Simulation summary

Within LDA, zirconium trichloride (ZrCl3) (space group P63/mcm, No. 193) (ε_biax = +1.6% in the (0001) plane, all other strains zero) is found to have a strain-induced change in total energy of 1.453 meV atom⁻¹ and an avg. in-plane stress (+ = tension) of 0.590 GPa. Experimentally, unstrained CrNaSe2 (R-3m) has a volume of 20.34 Å³/atom (4 K, diffraction). CrNaSe2 (space group R-3m, No. 166) ((0001) biaxial strain, ε = +3%) was studied in MACE-MPA-0 (machine-learned potential), where its cell volume per atom equals 22 Å³ per atom. AlTi2S4 (space group Fd-3m, No. 227) (external pressure of 9 GPa) was studied in PBEsol, where its cell volume per atom equals 17 Å³ per atom. When PtMnSb (F-43m) is measured, the ordered moment is 4.02 μB (half-Heusler, for Mn, spin moment only, XMCD sum rules). Within PBEsol, half-Heusler PtMnSb is found to have an average DOS within approximately ±0.2 eV of the Fermi level of 0.310 states/eV per atom, a mean Fermi velocity ⟨v_F⟩ of 6.915 10⁵ m/s, a spin polarization P close to the Fermi level of 66.79 % and a largest local spin magnetic moment μ_spin of 3.895 μB. Within PBE, W2TaCN2 (space group Amm2, No. 38) is found to have a lattice constant a of 2.858 Å, a cell length b of 8.783 Å, a c-axis length of 5.076 Å, a crystallographic density D_x of 15.34 g/cc and a ⟨d_NN⟩ of 2.207 Å. Within PBE+U, Li2Ni2SeO6 (space group C2/m) is found to have an E_form of -1.6 eV/atom. Within PBE, GeZrO3 (space group Amm2, No. 38) is found to have a crystallographic density D_x of 4.837 g/cc, a ⟨d_NN⟩ of 1.958 Å, a lattice constant a of 4.040 Å, a cell length b of 5.839 Å, a c-axis length of 6.166 Å and a ⟨d⟩ from the Zr site to its 4 NNs of 2.040 Å. Within GW (G0W0 from PBE), RbCdF3 (space group Pm-3m) is found to have a computed bandgap energy of 6.0 eV. Within LDA, TiMoS2Se2 (space group P3m1) (+1.5% uniaxial strain along [11-20]) is found to have a computed bandgap energy of 0.0 eV. In3AsSb2 (space group I-4m2, No. 119) was studied in r2SCAN+D3(BJ), where its E_form equals -0.2 eV/atom. In the lab, CaTiO3 (Pnma) shows a formation enthalpy of -1660.6 kJ/mol (298 K). Within r²SCAN, cubic CaTiO3 (space group Pm-3m) (started as Pm-3m) is found to have an E_form of -3.4 eV/atom. Within PBEsol, NiTiGe2Si2 (space group C2, No. 5) is found to have a cell volume per atom of 14 Å³ per atom.